DFT results

crystal, symmetry, system, expt., theory, remark, result
PbCdS2, R-3m, "(11-20) surface, 4.0 Å film", -, HSE06@PBE, -, calculated min. direct gap 3.083 eV
Ga₅InTe₆, #8, "2D sheet, 1 layer", -, PBE+D3(BJ), -, cleaving energy 0.31 J/m²
HgCd₂STe₂, #44, "(010) face, 6.7 Å film", -, r²SCAN, -, ionization energy 5.40 eV
SnSi₂C₃, #44, -, -, GGA-PBE, -, V/N 12.2 Å³/atom
TaN, -, "(11-20) film, about 7 Å thick", -, WC, -, density of states within about 0.2 eV of the Fermi energy 0.543 states/eV per atom
AlGa₅As₆, #146, "neutral antisite gallium on the aluminum sublattice (Ga_Al), 48-atom cell, from the pure elements", -, PBE+D3(BJ), doubtful: it includes the strain energy of another functional's geometry, defect formation enthalpy ΔH_f 0.21 eV
PtPdZn2, Cmcm, "(001) surface, 6.1 Å film", -, GGA-PBEsol, -, work function 4.72 eV
In₂SeS, #160, "2D sheet, 2 layers", -, PBE0@PBE, -, calculated VBM–CBM gap 2.49 eV
RbSrCO3F, -, "(11-20) film, about 8 Å thick", -, LDA, -, ionization energy 5.61 eV
TaS₂, -, "neutral tantalum monovacancy (V_Ta) in a sheet, 36-atom cell, S-rich", -, r²SCAN, doubtful, defect formation enthalpy ΔH_f -0.21 eV
tetragonal rutile SnO₂, -, "tin-site indium (In_Sn), 1 in 8", -, GGA-PBE, -, lattice parameter a 4.861 Å; lattice parameter c 3.255 Å; average of the 6 shortest interatomic distances from the doping site 2.167 Å; atomic volume change ΔΩ/Ω_0 1.603 %
NiPtSi₂, #31, -, -, MACE-MPA-0 (machine-learned potential), -, V/N 13.8 Å³/atom
Al₃CuPt, #156, -, -, PET-MAD-S 1.6 (machine-learned potential), -, V/N 15.4 Å³/atom
Be₃MgO₄, #8, -, -, SevenNet-l3i5 (machine-learned potential), -, enthalpy of formation -2.59 eV per atom
β-PtI₂, -, "(001) face, 13.6 Å film", -, HSE06@PBE, -, electron affinity 5.16 eV
HgLiP, #160, "neutral lithium monovacancy (V_Li), under +3% of biaxial strain in the (111) plane, 24-atom cell", -, GGA-PBE, -, mean outward NN displacement Δr around the defect 0.030 Å; maximum displacement of a host atom from its unrelaxed position 0.098 Å
Ge4SSeTe2, Pm, "sheet, 2 layers", -, r²SCAN, doubtful, ionization energy 4.38 eV
WN, #186, "nitrogen-site oxygen (O_N), 1 in 18", -, GGA-PBEsol, -, substitution energy E_sub -1.73 eV
Al₅PAs₃Sb, #160, -, -, PET-MAD-S 1.6 (machine-learned potential), -, enthalpy of formation -0.53 eV per atom
diamond cubic Si, -, "(001) face, 5.5 Å film, hydrogen-capped", "bulk Si (diamond cubic, Fd-3m): band gap = 1.17 eV (0 K, photoluminescence)", optB86b-vdW, -, calculated VBM–CBM gap 2.04 eV
PbRb₂Cl₆, #225, "neutral hydrogen interstitial (Hᵢ), 36-atom cell, from the pure elements", -, r²SCAN, doubtful: the cell's symmetry or starting geometry may have kept it from a lower structure, defect formation enthalpy ΔH_f 2.13 eV
spinel Mg₂SiO₄, -, -, "a = 8.071 Å (ringwoodite), density = 3.559 g/cm³ (ringwoodite (γ), single crystal)", GGA-PBEsol, -, lattice parameter a 8.077 Å; crystal density 3.547 g/cc; mean NN distance 1.785 Å; average distance from Si to its 4 nearest neighbors 1.673 Å
GeSi5N8, I-4, "B substituting for Si (site 2 of 2), 1 in 10", -, revTPSS, -, net magnetic moment of the simulation cell (spin only) 1 μ_B; maximum spin magnetic moment on a single atom 0.072 μ_B
SnSi₄, #8, "neutral tin monovacancy (V_Sn) (site 1 of 2), 30-atom cell", -, GGA-PBE, "doubtful: the moment doesn't fit the electron count, so bands are partly filled on this k-mesh", net magnetic moment of the simulation cell (spin only) 0.556 μ_B; maximum spin magnetic moment on a single atom 0.122 μ_B
hcp Cd, #194, under +2% of biaxial strain in the (0001) plane, -, GGA-PBE, doubtful, density of states within about 0.4 eV of the Fermi energy 0.337 states/eV per atom
HfTiSi2, P21/m, -, -, GGA-PBE, -, V/N 16.1 Å³/atom
InScN2, Cm, -, -, PBE0, -, calculated min. direct gap 3.221 eV
chlorargyrite (AgCl), -, "(001) face, 14.0 Å film", AgCl (Fm-3m): electron affinity = 3 eV, GGA-PBE, -, electron affinity 4.51 eV
trirutile Ta₂MgO₆, -, -, volume = 11.38 Å³/atom (diffraction), GGA-PBE, -, V/N 11.7 Å³/atom
WTiGe₂Si₂, #22, "(110) face, 8.2 Å film", -, r2SCAN+D3(BJ)-ATM, -, work function 4.24 eV
ZrSSe, #156, "2D sheet, 1 layer", -, GLLB-SC, -, CBM effective mass 0.45 m₀
Y2Zr2O7, Fd-3m, "neutral Zr vacancy, 44-atom cell, from the pure elements", -, GGA-PBEsol, -, defect formation enthalpy ΔH_f 16.00 eV